compound; symmetry; functional; remark; E_f [eV atom⁻¹]; measured
YMo₂Fe₁₀; Immm, orthorhombic; DFT-PBE; -; -0.01; -
CdSn₃O₄; Pmm2, orthorhombic; r2SCAN+D3(BJ); -; -1.29; -
ordered Sn₀.₅Si₀.₅C; P3m1, trigonal; RPBE+D3; -; 0.41; -
Nb₂Zr₂C₃N; R-3m, rhombohedral; PET-MAD-S 1.6 (machine-learned potential); -; -1.00; -
MnFePtPd; Pmmm; PET-OMat-S (machine-learned potential); not the ground state; -0.20; -
ordered Hf₀.₅Zr₀.₅O₂; R-3m, rhombohedral; DFT-PBE; -; -3.43; -
C40 VSi₂; P6₄22, hexagonal; DFT-PBEsol; -; -0.59; formation enthalpy -125.6 kJ/mol (hexagonal)
ordered Ge₀.₅Si₀.₅O₂; Cc, monoclinic; DFT-PBE; -; -2.20; -
HfZrTi₂O₈; C222, orthorhombic; WC; doubtful: it includes the strain energy of another functional's geometry; -3.30; -
Au₂AgBi; P-6m2, hexagonal; PET-OMat-S (machine-learned potential); -; 0.05; -
GeSb₂Te₄; I-4m2, tetragonal; DFT (LDA); -; 0.00; GeSb2Te4 (layered tetradymite-like, R-3m): formation enthalpy -79.14 kJ/mol, or -0.1172 eV/atom (298 K, silver-saturated, extrapolated from 455-505 K, EMF of galvanic cells)
ordered Sc₀.₅In₀.₅N; Fd-3m, cubic; DFT (LDA); doubtful: it includes the strain energy of another functional's geometry; -1.13; -
ordered PdGe₀.₅Si₀.₅; Pmn2₁, orthorhombic; WC; doubtful: it includes the strain energy of another functional's geometry; -0.54; -
NbVC2; R-3m; WC; -; -0.57; -
ordered Sn₀.₃₁₂₅Ge₀.₄₃₇₅Si₀.₂₅; P3m1, trigonal; DFT (LDA); -; 0.11; -
TiO2; P42/nmc; LAK; -; -3.27; TiO2 (P42/mnm): formation enthalpy -943.9 kJ/mol, or -3.261 eV/atom (298 K, CODATA review of thermochemical data)
TaNbW₂Te₈; P-6m2, hexagonal; DFT (LDA); -; -0.24; -
SiSeI₂; C2/m, monoclinic; rev-vdW-DF2; -; -0.16; -
AlGa₄PAs₄; Cm, monoclinic; PBEsol+D3; -; -0.36; -
Cu₂As₂S₃TeSe₂; Cm, monoclinic; PET-OMAD-S (machine-learned potential); -; 0.01; -
4H-SnS₂; P6₃mc, hexagonal; PBE+D3(BJ); -; -0.55; SnS2 (P-3m1): formation enthalpy -154 kJ/mol (298 K)
Cd₅ZnS₅Se; P31m, trigonal; rSCAN; doubtful: it includes the strain energy of another functional's geometry; -0.80; -
Hf₄VCr₂N₇; C2/m, monoclinic; DFT-r2SCAN; doubtful: it includes the strain energy of another functional's geometry; -1.49; -
BaPbTi₂S₆; P4/mmm, tetragonal; PW91; doubtful: it includes the strain energy of another functional's geometry; -1.35; -
low-cristobalite AlPO4; C2221; DFT-PBE; -; -2.67; AlPO4 (phase not stated): formation enthalpy -1733.8 kJ/mol, or -2.9949 eV/atom (single crystal, 298 K)
Y2AlBN4; Cm; revPBE; doubtful: it includes the strain energy of another functional's geometry; -1.09; -
HfTe2; P-3m1; SevenNet-0 (machine-learned potential); doubtful: it includes the strain energy of another functional's geometry; -0.83; -
GaN; P-6m2, hexagonal; DFT-PBE; -; 0.49; GaN (P63mc): formation enthalpy -160 kJ/mol, or -0.85 eV/atom
ordered Mg₀.₅Zn₀.₅Cl₂; C2/m, monoclinic; PBEsol+D3; -; -1.71; -
Co₃NiSiGe; Pm, monoclinic; DFT-PBE; -; -0.31; -
ordered Cd₀.₅Zn₀.₅O; Cm, monoclinic; DFT-PBE; -; -1.20; -
ordered Ge₀.₂₅Si₀.₇₅O₂; C2, monoclinic; WC; doubtful: it includes the strain energy of another functional's geometry; -2.47; -